LiO (lithium peroxide) (space group P4$_{2}$/mnm) (external pressure of 12 GPa) was studied in MACE-MPA-0 (machine-learned potential), where its volume equals 8.4 Å3/atom. In the lab, LiO (P63/mmc) at ambient pressure shows a volume of 8.47 Å³/atom (diffraction).

Lu$_{2}$ScBiO$_{6}$ (lutetium scandium bismuth oxide) (space group R3) was studied in r²SCAN, where its lowest zone-center optical phonon frequency (negative if imaginary) equals 99.62 cm^-1, its orientationally averaged electronic relative permittivity ε$_{r}$,∞ equals 4.813, its long-wavelength index of refraction (isotropic average) equals 2.194 and its birefringence Δn (n$_{e}$ − n$_{o}$) equals -0.049.

Within GGA-PBEsol, Au$_{2}$Sr$_{2}$AsP (space group Amm2) is found to have a mass density of 7.609 g/cm^3, an average distance from each atom to its closest neighbor of 2.637 angstrom, an average distance d$_{avg}$ from P to the 2 nearest atoms of 2.379 angstrom and an average distance d$_{avg}$ from As to the 2 nearest atoms of 2.495 angstrom.

Nb$_{3}$CrC$_{4}$ (niobium chromium carbide) (space group Pm$\bar{3}$m) (+2% (001) biaxial strain) was studied in HSE, where its lowest zone-center optical phonon frequency (negative if imaginary) equals 187.6 cm^-1.

Be$_{2}$Cd$_{2}$SSe$_{3}$ (space group Amm2) was studied in GGA-PBEsol, where its lowest zone-center optical phonon frequency (negative if imaginary) equals 42.90 cm^-1, its orientationally averaged electronic relative permittivity ε$_{r}$,∞ equals 6.764 and its long-wavelength index of refraction (isotropic average) equals 2.601.

intermetallic Ag$_{2}$IrCuAl$_{2}$ (space group F222) was studied in HSE, where its calculated band gap E$_{g}$ equals 0.00 eV.

Within GGA-PBEsol, BeAg2PbS4 (space group I-4, no. 82) (remark: doubtful: the gap is so narrow that the bands may be crossed or inverted) is found to have a calculated E$_{g}$ (direct) of 0.094 eV.

Within HSE, intermetallic TiMo$_{6}$ (space group R$\bar{3}$m) is found to have a volume of 15.4 Å3/atom.

MoLaNAs (space group P4/nmm) was studied in GGA-PBEsol, where its density of states within about 0.2 eV of the Fermi energy equals 0.625 states/eV per atom.

intermetallic MnRh$_{2}$Al$_{3}$ (space group P4/mmm) (-0.75% (001) biaxial strain) was studied in optB88-vdW, where its density of states within about 0.2 eV of the Fermi energy equals 0.323 states/eV per atom, its spin polarization near the Fermi level equals -7.02 % and its maximum site-projected spin moment equals 2.350 μB.

Within GGA-PBEsol, intermetallic Mg$_{4}$RhCu (space group I422) is found to have a bulk modulus of 67 GPa.

Within r²SCAN, Ge5C3 (space group Cm) (+2% biaxial strain in the (001) plane) is found to have a volume of 14.8 Å3/atom.

Within MACE-MPA-0 (machine-learned potential), PbGe$_{4}$Si (space group P3m1) is found to have a lowest zone-center optical phonon frequency (negative if imaginary) of 42.39 cm^-1.

Within MACE-MPA-0 (machine-learned potential), TiCuAl4 (space group P4/mmm) is found to have a c$_{44}$ of 58.98 GPa and a ν$_{VRH}$ of 0.345.

Within r2SCAN+D3(BJ)-ATM, Sc$_{2}$Mg$_{2}$N$_{2}$SO (space group I4/mmm) (remark: doubtful) is found to have a static dielectric constant of 186.7.

La$_{4}$Y$_{2}$O$_{9}$ (lanthanum yttrium oxide) (space group P3m1) was studied in r²SCAN (remark: without LO-TO splitting), where its ω$_{max}$(Γ) equals 559 cm^-1.

CsNaAg$_{2}$Te$_{2}$ (cesium sodium silver telluride) (space group P$\bar{3}$m1) was studied in HSE (remark: doubtful: two programs disagree under PBEsol), where its c-axis lattice parameter equals 9.390 angstrom.

Within vdW-DF-cx, intermetallic RuPt (space group P4/mmm) (+2.25% [100]/[001] shear strain) is found to have a density of states within about 0.2 eV of the Fermi energy of 1.404 states/eV per atom, a Fermi velocity averaged over the Fermi surface of 4.831 10⁵ m/s, an E$_{strain}$ of 4.847 meV/atom and a τ$_{shear}$ of 4.767 GPa.

BaAl2S2Se2 (space group Cccm) was studied in LDA, where its calculated band gap E$_{g}$ equals 3.15 eV.

Within CHGNet 0.3.0 (machine-learned potential), In3AlP2As2 (space group P3m1) (-4.5% uniaxial strain along [1-100]) (remark: without LO-TO splitting) is found to have an ω$_{max}$(Γ) of 269 cm^-1.

La$_{2}$O$_{2}$Se (lanthanum oxyselenide) (space group I4/mmm) (biaxially strained by +1% in the (001) plane, cell otherwise fixed) was studied in GGA-PBEsol, where its E$_{strain}$ equals 2.318 meV/atom and its mean in-plane stress σ$_{∥}$ (positive = tensile) equals 1.994 GPa.

Co$_{3}$Al$_{2}$Ge$_{2}$ (cobalt aluminum germanide) (space group Immm) was studied in HSE03, where its volume equals 12.5 Å3/atom.

AsTeS$_{2}$ (space group P1) was studied in rVV10, where its unit cell dimension a equals 4.529 angstrom, its lattice constant b equals 5.993 angstrom, its c-axis lattice parameter equals 8.702 angstrom, its mass density equals 3.884 g/cm^3 and its average distance from each atom to its closest neighbor equals 2.360 angstrom.

RuNiSrSiGe (space group C222$_{1}$) was studied in HSE, where its longitudinal wave velocity of the polycrystalline aggregate equals 5.129 km/s, its transverse acoustic velocity v$_{T}$ in polycrystalline form equals 3.161 km/s and its Θ$_{D}$ (elastic) equals 397.4 K.

CaNiLiGa (space group R3m) was studied in GGA-PBEsol, where its formation energy equals -0.30 eV per atom.

Within r2SCAN+rVV10, intermetallic NbNiCo$_{4}$ (space group F$\bar{4}$3m) (constrained to the NbIrCo$_{4}$ lattice) is found to have a net spin moment of 1.07 μB per atom.

BSe (boron monoselenide) (space group Fmm2) was studied in LDA (remark: doubtful: it includes the strain energy of another functional's geometry), where its formation energy equals -0.13 eV per atom.

Within r²SCAN, GeSi2 (space group I41/amd) (+1% uniaxial strain along [100]) is found to have a c-axis lattice parameter of 16.43 angstrom, a mass density of 3.393 g/cm^3, an average distance from each atom to its closest neighbor of 2.376 angstrom, a shortest center-to-vertex distance in the Si coordination polyhedron of 2.361 angstrom, a maximum first-shell Si–neighbour separation r$_{max}$ of 2.407 angstrom and a strain averaged over the two transverse directions of -0.176 %.

Within mBJ, Mg4ZnS5 (space group I-4m2) is found to have a hole effective mass (harmonic mean over directions) of 1.234 m0.

Within vdW-DF-C09, Ag$_{2}$FeVS$_{4}$ (silver iron vanadium sulfide) (space group Amm2) (constrained to the Ag$_{2}$FeSnS$_{4}$ lattice) is found to have a calculated band gap E$_{g}$ of 0.00 eV.

Within r²SCAN, In4GaAs5 (space group Imm2) (-1% uniaxial strain along [100]) is found to have a maximum first-shell As–neighbour separation r$_{max}$ of 2.649 angstrom and a strain averaged over the two transverse directions of 0.260 %.

Mg$_{4}$ZnO$_{5}$ (magnesium zinc oxide) (space group Immm) (external pressure of 4 GPa) was studied in rigid-ion Morse (force field), where its volume equals 9.2 Å3/atom.